## CrF6Rh in P-31c
MACE-MPA-0 (machine-learned potential) results
volume: 12.3 Å³/atom

## InAlPSb in P21/m, -1% biaxial strain in the (001) plane
HSE12s results
volume: 22.4 Å³/atom

## AgTe2Y in C2/m
PET-OMAD-S (machine-learned potential) results
volume: 29.3 Å³/atom

## CoHfMnPt in Pmmm
BLYP results
volume: 15.5 Å³/atom

## Mo2P in I4/mcm
DFT-PBEsol results
volume: 13.8 Å³/atom

## Na2SiMoN4 in I-4
PET-OMat-S (machine-learned potential) results
volume: 13.8 Å³/atom

## GaIrRhTi in I-4m2
DFT-PBEsol results
volume: 14.0 Å³/atom

## RaCr2Bi2 in I4/mmm
DFT-PBEsol results
remark: not the ground state
volume: 29.4 Å³/atom

## Ga2Mg in I4/mmm
DFT (LDA) results
volume: 18.1 Å³/atom
measured: Ga2Mg (P63/mmc): volume = 19.01 Å³/atom (diffraction)

## CMo2P2Sr2 in C2/m, (100)-plane biaxial strain: -1%
DFT-r2SCAN results
volume: 19.9 Å³/atom

## As3N5 in C2/c
vdW-DF2 results
volume: 16.5 Å³/atom

## MgSc2Ir in P4/mmm
DFT-r2SCAN results
volume: 20.5 Å³/atom

## InMn2Pd in F-43m
DFT-PBEsol results
volume: 15.2 Å³/atom

## As4Ga3In4Sb3 in R3m, P = 2 GPa
PET-OMat-S+D3(BJ) (machine-learned potential) results
volume: 27.7 Å³/atom

## Au2Ga2Sr in P4/nmm
N12 results
volume: 21.1 Å³/atom

## CuSe7SnY3 in P63
DFT-r2SCAN results
volume: 24.5 Å³/atom

## Ba3CaGe2O8 in P-3m1
rigid-ion Morse (force field) results
volume: 16.4 Å³/atom

## MgCu5S3Te3 in P3m1
DFT-r2SCAN results
volume: 21.6 Å³/atom

## LiNaTa2S6 in Amm2
DFT-PBEsol results
volume: 28.7 Å³/atom

## Co3Cr2 in I4/mmm
DFT-PBEsol results
volume: 10.3 Å³/atom

## Fe2K2O7Sb2 in P-3m1
PBE+U results
volume: 19.7 Å³/atom

## HfIn3Sc3Se8 in R-3m
DFT-r2SCAN results
volume: 26.8 Å³/atom

## CaSb2Sc in I4/mmm, (001)-plane biaxial strain: +2.4%
DFT-HSE06 results
volume: 29.5 Å³/atom

## CClN in Imm2
rVV10 results
volume: 20.6 Å³/atom
measured: CClN (Pmmn): volume = 21.63 Å³/atom (diffraction)